crystal	space group	system	theory	calculated energy gap [eV]	measured
wurtzite BeO	-	-0.8% uniaxial strain along [0001]	HSE06@PBE	9.54	unstrained BeO (wurtzite, P63mc): band gap = 10.6 eV
ScNbAs₂	P6̄m2	at 7.5 GPa	DFT-PBEsol	0.00	-
Ge₃Si₃N₈	Cc	+1% biaxial strain in the (100) plane	r2SCAN+D3(BJ)-ATM	3.50	-
cubic SrTiO₃	-	-	B3LYP	3.49	band gap = 3.2 eV (powder, photoelectrochemical photocurrent spectrum)
InMnO₃	P6₃/mmc	-	PW91	0.00	-
CsScBr₂Cl	P4/mmm	+0.75% biaxial strain in the (110) plane	RPBE	0.00	-
ilmenite-type CaSnO₃	-	+1% uniaxial strain along [0001], other dimensions held	DFT-PBEsol	3.01	unstrained CaSnO3 (R-3): band gap = 4.4 eV (powder, optical absorption)
CaMgAsBr	Pmm2	-	DFT (LDA)	0.89	-
GaP	-	on the lattice of InP	DFT-r2SCAN	0.36	unstrained GaP (phase not stated): band gap = 2.32 eV (77 K, indirect)
ZrCl3	P63/mcm	-	DFT-PBEsol	0.00	-
MgZn₃O₄	P3m1	-	HSE06@PBE	2.98	Mg0.25Zn0.75O (alloy, wurtzite, P63mc): band gap = 3.8 eV (film, 300 K, optical absorption)
InGaSSe	-	two-dimensional crystal, +4.8% uniaxial strain in its plane, at right angles to a shortest lattice vector	HSE06@PBE	1.86	-